Simulation summary

1. tetragonal AgCuGa₂Se₄ (space group #82), under 4 GPa: DFT-r2SCAN lattice constant a 5.682 Å, lattice constant c 10.93 Å, density 5.896 g/cm³, mean distance to the nearest neighbour 2.407 Å, mean distance from the Ga site to its 4 nearest neighbours 2.393 Å
2. trigonal LaAl₂Si₂ (space group #164): DFT-r2SCAN lattice constant a 4.226 Å, lattice constant c 7.044 Å, density 3.796 g/cm³, mean distance to the nearest neighbour 2.641 Å, shortest distance from Si to its first shell of neighbours 2.522 Å, longest distance from Si to its first shell of neighbours 2.533 Å
3. rhombohedral Sc₂C₃N₆ (space group #167): DFT-HSE06 lattice constant a 5.989 Å, lattice constant c 28.81 Å, density 2.337 g/cm³, mean distance to the nearest neighbour 1.391 Å
4. infinite-layer SrCuO₂ (space group #123), -0.8% biaxial strain parallel to (001): DFT-r2SCAN lattice constant a 3.874 Å, lattice constant c 3.465 Å, density 5.848 g/cm³, mean distance to the nearest neighbour 2.103 Å, shortest distance from Sr to its first shell of neighbours 2.599 Å, longest distance from Sr to its first shell of neighbours 2.599 Å; vs measured: unstrained SrCuO2 (Cmcm): density 5.32 g/cm³ (single crystal, X-ray density); unstrained SrCuO2 (P4/mmm): a = 3.926, c = 3.432 Å (powder)
5. orthorhombic MgScTiCSn (space group #47), +1.5% axial strain in the [010] direction: DFT-r2SCAN lattice constant a 4.267 Å, lattice constant b 4.424 Å, lattice constant c 4.503 Å, density 4.842 g/cm³, mean distance to the nearest neighbour 2.361 Å, shortest distance from Ti to its first shell of neighbours 2.133 Å
6. scheelite ScVO₄, -1.5% biaxial strain parallel to (001): DFT-r2SCAN lattice constant a 4.779 Å, lattice constant c 10.78 Å, density 4.315 g/cm³, mean distance to the nearest neighbour 1.792 Å, shortest distance from V to its first shell of neighbours 1.720 Å, longest distance from V to its first shell of neighbours 1.720 Å; vs measured: unstrained ScVO4 (I41/amd): density 3600 kg/m³
7. monoclinic LaYTl₂S₄ (space group #10), +2.4% biaxial strain parallel to (001): DFT-r2SCAN lattice constant a 7.365 Å, lattice constant b 4.247 Å, lattice constant c 7.712 Å, density 5.553 g/cm³, mean distance to the nearest neighbour 2.932 Å, shortest distance from S to its first shell of neighbours 2.785 Å
8. trigonal Hf₂ZrS₄Te₂ (space group #156), under 4 GPa: r²SCAN+D3(BJ) lattice constant a 3.668 Å, lattice constant c 17.65 Å, density 6.716 g/cm³, mean distance to the nearest neighbour 2.597 Å, shortest distance from S to its first shell of neighbours 2.500 Å, longest distance from S to its first shell of neighbours 2.543 Å
9. rhombohedral ScIn₂AlN₄ (space group #166), under 4 GPa: DFT-r2SCAN lattice constant a 3.154 Å, lattice constant c 30.85 Å, density 6.701 g/cm³, mean distance to the nearest neighbour 2.197 Å, shortest distance from In to its first shell of neighbours 2.282 Å, longest distance from In to its first shell of neighbours 2.306 Å
10. cubic Li₂TlSb (space group #225): DFT-r2SCAN lattice constant a 7.035 Å, density 6.486 g/cm³, mean distance to the nearest neighbour 3.046 Å
11. tetragonal CsMg₄PAs₂ (space group #123): DFT-r2SCAN lattice constant a 4.433 Å, lattice constant c 10.73 Å, density 3.236 g/cm³, mean distance to the nearest neighbour 2.781 Å, shortest distance from P to its first shell of neighbours 2.748 Å, longest distance from P to its first shell of neighbours 2.748 Å
12. tetragonal NbMoW₂ (space group #123): DFT-r2SCAN lattice constant a 4.513 Å, lattice constant c 3.193 Å, density 14.21 g/cm³, mean distance to the nearest neighbour 2.764 Å, mean distance from W to its 8 nearest neighbours 2.764 Å, mean distance from Mo to its 8 nearest neighbours 2.764 Å
13. La4Zr (space group R-3m), at 2 GPa: DFT-r2SCAN lattice constant a 3.513 Å, lattice constant c 43.51 Å, density 6.929 g/cm³, mean distance to the nearest neighbour 3.428 Å, mean distance from the Zr site to its 12 nearest neighbours 3.442 Å
14. trigonal CrHfAs₂ (space group #164), +1% biaxial strain parallel to (0001): DFT-r2SCAN lattice constant a 3.745 Å, lattice constant c 6.163 Å, density 8.436 g/cm³, mean distance to the nearest neighbour 2.620 Å, shortest distance from Cr to its first shell of neighbours 2.583 Å, longest distance from Cr to its first shell of neighbours 2.583 Å
15. rhombohedral B₇P₂As₃Sb₂ (space group #160): DFT-r2SCAN lattice constant a 3.433 Å, lattice constant c 58.98 Å, density 5.014 g/cm³, mean distance to the nearest neighbour 2.047 Å
16. monoclinic AlB₂N₃ (space group #8), under 10 GPa: r²SCAN+rVV10 lattice constant a 5.557 Å, lattice constant b 2.607 Å, lattice constant c 6.849 Å, density 3.075 g/cm³, mean distance to the nearest neighbour 1.522 Å, shortest distance from B to its first shell of neighbours 1.462 Å
17. tetragonal TiZnBi (space group #139): DFT-r2SCAN lattice constant a 4.209 Å, lattice constant c 13.82 Å, density 8.745 g/cm³, mean distance to the nearest neighbour 2.836 Å, shortest distance from Ti to its first shell of neighbours 2.776 Å, longest distance from Ti to its first shell of neighbours 3.003 Å
18. orthorhombic Sc₂SiO₅ (space group #36): DFT-HSE06 lattice constant a 14.19 Å, lattice constant b 4.991 Å, lattice constant c 5.187 Å, density 3.580 g/cm³, mean distance to the nearest neighbour 1.819 Å; vs measured: Sc2SiO5 (monoclinic C2/c): density 3.52 g/cm³ (single crystal)
19. tetragonal HfIrRhSn (space group #119): DFT-r2SCAN lattice constant a 4.227 Å, lattice constant c 7.516 Å, density 14.65 g/cm³, mean distance to the nearest neighbour 2.828 Å
20. rhombohedral Ti₂CuAl₃ (space group #166): DFT-r2SCAN lattice constant a 5.151 Å, lattice constant c 11.85 Å, density 4.396 g/cm³, mean distance to the nearest neighbour 2.605 Å, shortest distance from Al to its first shell of neighbours 2.472 Å, longest distance from Al to its first shell of neighbours 2.576 Å
21. HfCuZn (space group P-6m2): DFT-PBEsol lattice constant a 4.277 Å, lattice constant c 2.892 Å, density 11.14 g/cm³, mean distance to the nearest neighbour 2.600 Å
22. ZrTaRu2 (space group P4/mmm): DFT-PBEsol lattice constant a 3.135 Å, lattice constant c 6.593 Å, density 12.16 g/cm³, mean distance to the nearest neighbour 2.735 Å
23. tetragonal Ti₂CuPd₅ (space group #139), -3.6% biaxial strain parallel to (001): DFT-r2SCAN lattice constant a 5.348 Å, lattice constant c 7.844 Å, density 10.24 g/cm³, mean distance to the nearest neighbour 2.674 Å, shortest distance from Pd to its first shell of neighbours 2.674 Å, longest distance from Pd to its first shell of neighbours 2.724 Å
24. trigonal ScAl₂Si₂ (space group #164): DFT-r2SCAN lattice constant a 4.118 Å, lattice constant c 6.281 Å, density 2.791 g/cm³, mean distance to the nearest neighbour 2.542 Å
25. rhombohedral In₃Al₂As₅ (space group #160), under 3 GPa: DFT-HSE06 lattice constant a 4.136 Å, lattice constant c 50.82 Å, density 5.115 g/cm³, mean distance to the nearest neighbour 2.505 Å, shortest distance from As to its first shell of neighbours 2.419 Å, longest distance from As to its first shell of neighbours 2.611 Å
26. rhombohedral Ga₇P₅As₂ (space group #160): DFT-r2SCAN lattice constant a 3.898 Å, lattice constant c 66.85 Å, density 4.490 g/cm³, mean distance to the nearest neighbour 2.374 Å
27. monoclinic BaMgB₂O₅ (space group #5), +0.5% biaxial strain parallel to (100): DFT-HSE06 lattice constant a 6.351 Å, lattice constant b 9.269 Å, lattice constant c 4.130 Å, density 3.630 g/cm³, mean distance to the nearest neighbour 1.579 Å, shortest distance from Ba to its first shell of neighbours 2.714 Å
28. cubic Cr₃Ge (space group #223), -4.5% biaxial strain parallel to (111): DFT-r2SCAN lattice constant a 4.470 Å, density 8.542 g/cm³, mean distance to the nearest neighbour 2.289 Å, shortest distance from Cr to its first shell of neighbours 2.235 Å, longest distance from Cr to its first shell of neighbours 2.871 Å, strain normal to the (111) plane 3.694 %; vs measured: unstrained Cr3Ge (cubic, Pm-3n): density 7.68 g/cm³; unstrained Cr3Ge (β-W type, Pm-3n): a = 4.614 Å
29. trigonal Ba₂PI (space group #164): DFT-r2SCAN lattice constant a 4.649 Å, lattice constant c 8.651 Å, density 4.435 g/cm³, mean distance to the nearest neighbour 3.325 Å; vs measured: Ba2PI (anti-α-NaFeO2 type, R-3m): density 4.48 g/cm³
30. tetragonal Na₂TlNbO₄ (space group #121): DFT-r2SCAN lattice constant a 5.885 Å, lattice constant c 7.626 Å, density 5.122 g/cm³, mean distance to the nearest neighbour 2.094 Å
31. orthorhombic Al₆P₅As (space group #21), under 1 GPa: DFT-r2SCAN lattice constant a 5.485 Å, lattice constant b 16.45 Å, lattice constant c 5.485 Å, density 2.627 g/cm³, mean distance to the nearest neighbour 2.368 Å, shortest distance from P to its first shell of neighbours 2.362 Å
32. monoclinic BiSb₃O₈ (space group #5), +1% biaxial strain parallel to (001): DFT-r2SCAN lattice constant a 12.19 Å, lattice constant b 4.936 Å, lattice constant c 5.417 Å, density 7.402 g/cm³, mean distance to the nearest neighbour 2.009 Å, shortest distance from O to its first shell of neighbours 1.977 Å